According to r²SCAN+rVV10, BaAg$_{9}$ (space group Cmmm, orthorhombic) has a cell volume per atom of 20.2 Å3/atom.
At the r²SCAN+rVV10 level, Au$_{3}$NbTe$_{4}$ (space group P2, monoclinic) shows a cell volume per atom of 30.7 Å3/atom.
At the r2SCAN level, Sc$_{3}$TiNb$_{4}$N (space group P4/mmm, tetragonal) shows a cell volume per atom of 17.7 Å3/atom.
According to r2SCAN, Ti3B3N (space group Cmcm) has a cell volume per atom of 9.4 Å3/atom.
At the r²SCAN+rVV10 level, K$_{5}$(O$_{2}$)Br$_{3}$ (space group Pcca, orthorhombic) shows a cell volume per atom of 28.9 Å3/atom.
According to PBEsol, Li$_{5}$Sc$_{2}$Ti$_{6}$C$_{3}$ (space group R-3m, rhombohedral) has a cell volume per atom of 16.5 Å3/atom.
According to r²SCAN+U, iron tetrafluoride (space group C2/c, monoclinic) has a cell volume per atom of 12.5 Å3/atom.
According to SCAN, Cr$_{3}$Te$_{5}$ (space group Pm-3m, cubic) has a cell volume per atom of 25.6 Å3/atom.
At the r²SCAN+rVV10 level, Cs$_{4}$Na$_{2}$Y$_{2}$(O$_{2}$)F$_{10}$ (space group Immm, orthorhombic) shows a cell volume per atom of 18.6 Å3/atom.
At the r2SCAN level, zirconium sesquioxide (space group P-4m2, tetragonal) shows a cell volume per atom of 11.3 Å3/atom.
According to r2SCAN, CsRu$_{2}$P$_{2}$ (space group I4/mmm, tetragonal) has a cell volume per atom of 23.0 Å3/atom.
At the HSE06 level, AcSiBO5 (space group Pc) (no spin) shows a cell volume per atom of 11.9 Å3/atom.
At the r2SCAN level, ZnAs2 (space group C2221) shows a cell volume per atom of 24.3 Å3/atom. Experiment gives ZnAs2 (P21/c) a volume of 23.29 Å³/atom (diffraction).
According to HSE06, CrWO$_{4}$ (space group C2/m, monoclinic) has a cell volume per atom of 10.4 Å3/atom.
According to r²SCAN+rVV10, SnTaTe$_{2}$ (space group P-6m2, hexagonal) has a cell volume per atom of 28.1 Å3/atom.
According to PBEsol, Ti$_{2}$Pt$_{9}$Sn (space group P4/mmm, tetragonal) has a cell volume per atom of 15.2 Å3/atom.